Calculated properties

Q: What does MACE-MPA-0 (machine-learned potential) give for Ti3HfO8 (P2) (-2% strain applied along the [001] axis)?
A: The volume is 10.9 Å³ per atom.

Task: estimate the PET-MAD-S 1.6 (machine-learned potential) result for InAl3Sb4 (Pm).
Answer: volume 30.8 Å³ per atom

Task: estimate the PBE+D4 result for Al2Ga2PAs3 (Cm).
Answer: volume 22.2 Å³ per atom

Task: estimate the PET-OMat-S (machine-learned potential) result for B5N2As3 (Imm2) (external pressure of 12 GPa).
Answer: volume 9.8 Å³ per atom

Task: estimate the PBEsol result for TiZrBa2O6 (Pmm2) (+0.8% strain applied along the [100] axis).
Answer: volume 13.9 Å³ per atom

Task: estimate the PBE result for PbCP2H5I3 (Amm2).
Answer: volume 25.9 Å³ per atom

When Cu2O (Pn-3m) is measured, the volume is 12.97 Å³/atom (diffraction).
Task: estimate the PBE result for cuprite Cu2O.
Answer: volume 13.3 Å³ per atom

Task: estimate the PET-OMAD-S (machine-learned potential) result for SnSi2CGe2 (Imm2) (+1.2% (010) biaxial strain).
Answer: volume 19.3 Å³ per atom

Task: estimate the PET-OMat-S (machine-learned potential) result for ZnCu6 (R-3m) (-1.5% (0001) biaxial strain).
Answer: volume 11.9 Å³ per atom

Q: What does r2SCAN give for CdScAlTe4 (I-4)?
A: The volume is 35.0 Å³ per atom.

Q: What does PET-OMat-S (machine-learned potential) give for ZnCdF4 (I4_1/a)?
A: The volume is 13.2 Å³ per atom.

Q: What does PBEsol give for AlY2N3 (Immm)?
A: The volume is 12.5 Å³ per atom.

Task: estimate the PBE result for Mg2NdNi9 (R-3m).
Answer: volume 13.5 Å³ per atom

Q: What does r2SCAN give for Cr2Tl (I4/mmm) (+1% uniaxial strain along [001])?
A: The volume is 14.9 Å³ per atom.

Experiment gives unstrained Hf (P63/mmc) a volume of 22.35 Å³/atom (diffraction).
Task: estimate the PBE result for alpha-Hf (-1% strain applied along the [11-20] axis).
Answer: volume 22.3 Å³ per atom

Task: estimate the PET-MAD-S 1.6 (machine-learned potential) result for RuY3 (Pnma) (-3% (001) biaxial strain).
Answer: volume 26.1 Å³ per atom

Task: estimate the LDA result for GaAgSSe (R3m).
Answer: volume 19.6 Å³ per atom

Experiment gives unstrained PtHfSi (Pnma) a volume of 15.91 Å³/atom (diffraction).
Q: What does PET-OMAD-S+D3(BJ) (machine-learned potential) give for PtHfSi (F-43m) (+3% strain applied along the [001] axis)?
A: The volume is 18.0 Å³ per atom.

Q: What does EAM (force field) give for Cu6PtCo (P-6m2) (+1.5% (0001) biaxial strain)?
A: The volume is 11.9 Å³ per atom.

Task: estimate the GFN1-xTB (tight binding) result for GaInPAs (P3m1) (-0.8% (0001) biaxial strain).
Answer: volume 24.1 Å³ per atom

Q: What does PBEsol give for CoRu2W (P4/mmm)?
A: The volume is 13.1 Å³ per atom.

Task: estimate the PET-MAD-S 1.6+D3(BJ) (machine-learned potential) result for MoSeS (P-3m1) (+2.4% (0001) biaxial strain).
Answer: volume 20.1 Å³ per atom

Experiment gives unstrained VTaO5 (Pnma) a volume of 16.19 Å³/atom (diffraction).
Q: What does r2SCAN give for VTaO5 (P2_1/m) (-1% strain applied along the [100] axis)?
A: The volume is 12.8 Å³ per atom.

Q: What does rev-vdW-DF2 give for SiGe (R-3m)?
A: The volume is 22.0 Å³ per atom.